As measured, Ga0.75Al0.25As (alloy, F-43m) has a band gap of 1.81 eV (film, 300 K, direct, reflectivity). When Ga3AlAs4 (No. 156) is calculated with PBE+D3, the calculated Eg is 0.51 eV.
When a sheet of HfZrSn2Se8 is calculated with rSCAN, the calculated Eg is 0.00 eV.
We ran r²SCAN on Hf2Zr3VN6 (C2) (-1.5% uniaxial strain along [010]) and found that its calculated Eg is 0.00 eV.
We ran LDA+SOC on ThLa (No. 221) and found that its calculated Eg is 0.00 eV.
We ran WC on IrRhNiAl3 (No. 156) and found that its calculated Eg is 0.00 eV.
When Y2Sc2AlIn3N8 (P2) (-1.5% uniaxial strain along [001]) is calculated with r²SCAN, the calculated Eg is 1.50 eV.
Experimentally, unstrained CoCl2 (R-3m) has an optical gap of 3.35 eV (single crystal, charge-transfer absorption edge). We ran DFT-LDA on CoCl2 (No. 12) (on the lattice of MnCl2) and found that its calculated Eg is 0.00 eV.
When NiTeSe (No. 156) is calculated with GGA-PBEsol, the calculated Eg is 0.00 eV.
When WMoO6 (No. 103) (+0.75% uniaxial strain along [001]) is calculated with AM05, the calculated Eg is 0.65 eV.
As measured, unstrained HfSiO4 (amorphous) has a band gap of 6.0 eV. When HfSiO4 (No. 65) (-3% biaxial strain in the (001) plane) is calculated with GW (G0W0@PBE), the calculated Eg is 4.01 eV.
Experimentally, YN (Fm-3m) has a band gap of 1.5 eV. We ran PW91 on rock-salt YN and found that its calculated Eg is 0.22 eV.
We ran r2SCAN+D3(BJ) on SnWS2Se2 (P3m1) and found that its calculated Eg is 0.00 eV.
In experiments on LiNbO3 (R3c), the optical gap is 3.9 eV (single crystal, 298 K, approximate, absorption edge near 320 nm, undoped, unreduced). We ran HSE06@PBE on paraelectric LiNbO3 and found that its calculated Eg is 4.46 eV.
We ran r2SCAN0 on Na3V6N11 (No. 100) (+3.6% biaxial strain in the (100) plane) and found that its calculated Eg is 2.40 eV.
We ran HSE06@PBE on BiSbS3 (No. 8) and found that its calculated Eg is 1.18 eV.
We ran WC on 2H-AuAlO2 (No. 194) and found that its calculated Eg is 0.59 eV.